Computed values

crystal; space group; method; remark; atomic volume [Å^3/atom]; experiment
TiTaNiAu; P4mm; PET-OMat-S (machine-learned potential); -; 15.7; -
Sc3Ag3Te2Se4; C2/m; SCAN+rVV10; -; 22.9; -
Ca4Ru2CoIrSn8; Cm; MACE-MPA-0 (machine-learned potential); -; 22.3; -
wurtzite cadmium selenide; -; r2SCAN; -; 28.9; volume = 28.05 Å³/atom (diffraction)
MnCoNi2Al4; P4/mmm; rVV10; -; 12.1; -
Ti6InGaSe; F-43m; r2SCAN; -; 18.3; -
LuSc3In2F14; Imm2; SevenNet-0 (machine-learned potential); -; 15.4; -
MoCrAs3P; Cm; HSE06; -; 15.0; -
Y5Sc4Rh4; I4/m; PET-OMat-S (machine-learned potential); -; 22.9; -
Ag3AuIn4O8; R-3m; SevenNet-l3i5+D3(BJ) (machine-learned potential); -; 15.1; -
Mg2Au2Ag3; C2/m; EAM (force field); -; 18.2; -
Co3AgPd2Sb6; R-3; HSE06; -; 18.7; -
VGaO3; Cmcm; r2SCAN; not the ground state; 10.1; -
ZrPdAg; P6_3/mmc; EAM (force field); -; 18.7; -
CsNiC2N2Br; I4/mmm; SevenNet-0 (machine-learned potential); -; 22.3; -
Ga4SnSb2Te; Fmm2; PBEsol; -; 29.1; -
Sc3Ir2Zn; P4/mmm; PBEsol; -; 16.8; -
Ti2PtAl3; P6_3/mmc; r2SCAN; -; 15.7; -
Ca2Ir3Rh; R-3m; PBEsol; -; 17.4; -
In3AlN3P; P3m1; r2SCAN; -; 16.4; -
Zr3SnSi; Cmmm; PBEsol; -; 20.2; -
Ag3Cu2; R-3m; r²SCAN+D4; -; 14.9; -
MgVO3; Cmcm; CHGNet 0.3.0 (machine-learned potential); -; 14.5; MgVO3 (Cmmm): volume = 13.88 Å³/atom (diffraction)
Mg6SSe5; C2/m; r2SCAN; -; 20.0; -
HgP2; Pna2_1; PBEsol; -; 22.5; -
PdRh3Ni4As2P2; I4mm; r2SCAN; -; 12.7; -
Pb4CdTe3S2; Imm2; HSE06; -; 30.2; -
ordered LaSe0.5S0.5; P4/mmm; r2SCAN; -; 27.0; -
dilead molybdate; I4mm; rev-vdW-DF2; -; 18.4; Pb2MoO5 (C2/m): volume = 16.98 Å³/atom (diffraction)
Ba2Sc2Au2Te5Se; Pm; PET-MAD-S 1.6 (machine-learned potential); -; 30.5; -
Pd2Au4In5Sn3; P1; PET-OMAD-S (machine-learned potential); -; 21.8; -
CoNi3Cu3; Cm; PBEsol; -; 10.8; -